Computed values

We ran PBEsol on SrCl₂ (strontium chloride) (P4₂/mnm, No. 136) (remark: without LO-TO splitting) and found that its top zone-centre optical mode is 231 1/cm.
When SnZr₂ (I4/mmm, No. 139) is calculated with MACE-MPA-0 (machine-learned potential), the lowest q = 0 optical phonon frequency ν_opt (minus sign if imaginary) is 148.1 1/cm.
When KBiSe2 (R-3m) is measured, the volume is 30.22 Å³/atom (298 K, diffraction). We ran MACE-MPA-0+D3(BJ) (machine-learned potential) on KBiSe2 (R3m) and found that its V/N is 30.1 A^3/atom.
We ran MGGAC on AlGaIn₂P₂Sb₂ (Cm, No. 8) and found that its electron effective mass is 0.34 m_0.
We ran B3LYP on AlPSi (P3m1, No. 156) (-3% (0001) biaxial strain) and found that its calculated band gap is 2.12 eV.
When HfPt2 (Cmcm) is calculated with SevenNet-0 (machine-learned potential) (remark: without LO-TO splitting), the top zone-centre optical mode is 138 1/cm.
We ran r2SCAN on MgS₂Zn (I4̄2d, No. 122) (under an applied pressure of 2 GPa) and found that its ΔV/V_0 is -2.719 %.
When HfTaW2Si2 (Fmm2) is calculated with HSE06, the DOS within ~0.2 eV of E_F is 0.558 states/eV per atom.
When Pd₃Pt (Cmmm, No. 65) is calculated with PBEsol, the incompressibility is 228 GPa.
We ran mBJ on MgPtO3 (Cmcm) (remark: doubtful) and found that its orientationally averaged effective hole mass (harmonic average) is 2.636 m_0.
When Se₄TiZr (P2/m, No. 10) (+3% (100) biaxial strain) is calculated with rVV10, the E_strained − E_unstrained is 15.26 meV/atom and the direction-averaged in-plane stress σ_ip (positive for tension) is 3.299 GPa.
When Hf₂S₂Se₄V (P3m1, No. 156) (keeping the Hf₂ZrS₂Se₄ lattice) is calculated with vdW-DF-cx, the DOS within ~0.2 eV of E_F is 0.454 states/eV per atom, the degree of spin polarisation around E_F is 83.67 % and the largest local spin magnetic moment μ_spin is 1.480 μB.
We ran PET-OMat-S (machine-learned potential) on TaTi3Sb2P2 (P3m1) (on the lattice of ZrTi3Sb2P2) and found that its lowest q = 0 optical phonon frequency ν_opt (minus sign if imaginary) is 79.93 1/cm.
We ran r2SCAN on MgAgInAl (Cm) and found that its calculated band gap is 0.00 eV.
When FH₂RbSr (P4/mmm, No. 123) is calculated with CAM-B3LYP, the incompressibility is 26 GPa.
When Cd₂SeTe (Pmm2, No. 25) is calculated with PBEsol (remark: without LO-TO splitting), the top zone-centre optical mode is 182 1/cm.
We ran SevenNet-l3i5+D3(BJ) (machine-learned potential) on BaSrCa2Si2 (Pmn21) (remark: without LO-TO splitting) and found that its top zone-centre optical mode is 233 1/cm.
When Rh4TiAl5 (P4/mmm) is calculated with LDA (remark: doubtful: it includes the strain energy of another functional's geometry), the E_f is -0.96 eV/atom.
We ran r²SCAN+D3(BJ) on GaNa₂S₄Y (I4̄, No. 82) (remark: doubtful: it relaxed to a cell whose proportions differ from the given one's by over 8%) and found that its lowest q = 0 optical phonon frequency ν_opt (minus sign if imaginary) is 89.64 1/cm, its average ε_∞ is 4.141, its static refractive index n(0) averaged over directions is 2.035 and its Δn (n_e − n_o) is -0.052.
We ran BEEF-vdW on Al₃FeIr₂ (P4/mmm, No. 123) and found that its DOS within ~0.2 eV of E_F is 0.495 states/eV per atom and its largest local spin magnetic moment μ_spin is 0.009 μB.
When VRhCo4 (F-43m) is calculated with PBEsol (remark: doubtful; without LO-TO splitting), the top zone-centre optical mode is 425 1/cm.
We ran PBEsol on C₃GeMoTi (P3m1, No. 156) (+0.8% (0001) biaxial strain) and found that its DOS within ~0.4 eV of E_F is 0.198 states/eV per atom, its E_strained − E_unstrained is 1.846 meV/atom and its direction-averaged in-plane stress σ_ip (positive for tension) is 2.852 GPa.
When Sc₂SeSi (P4/mmm, No. 123) is calculated with MS2 (remark: doubtful: it includes the strain energy of another functional's geometry), the E_f is -1.20 eV/atom.
We ran PBEsol on Ga₂PdYZn (I4̄m2, No. 119) and found that its room-temperature resistivity is 23.7 μΩ·cm.
When CuMoNi₂ (I4/mmm, No. 139) (keeping the MoPtNi₂ lattice) is calculated with LAK, the DOS within ~0.2 eV of E_F is 0.711 states/eV per atom, the mean Fermi speed is 2.604 10⁵ m/s, the degree of spin polarisation around E_F is 38.28 % and the largest local spin magnetic moment μ_spin is 0.561 μB.
We ran r2SCAN on ORb₂S₂Zn₂ (C2/m, No. 12) and found that its E_f is -1.35 eV/atom.
When HfAuAl (F-43m) (-0.5% biaxial strain in the (001) plane) is calculated with PET-OMAD-S (machine-learned potential), the V/N is 20.0 A^3/atom.
When PdTa (P4/mmm, No. 123) is calculated with optB88-vdW, the E_f is -0.29 eV/atom.
We ran LDA on As₂B₃Sb (P3m1, No. 156) and found that its E_f is 0.15 eV/atom.
When Ni₂V (Cmcm, No. 63) (keeping the NbNi₂ lattice) is calculated with AM05, the DOS within ~0.4 eV of E_F is 1.002 states/eV per atom.
When CHf₂N₂V (Imm2, No. 44) is calculated with rMS-RPBEl (remark: not the ground state; doubtful: it includes the strain energy of another functional's geometry), the E_f is -1.17 eV/atom.
Measurements on ZrS2 (P-3m1) find a band gap of 1.78 eV (single crystal, optical absorption). We ran LDA on ZrS₂ (zirconium disulfide) (P6₃mc, No. 186) and found that its calculated band gap is 0.99 eV.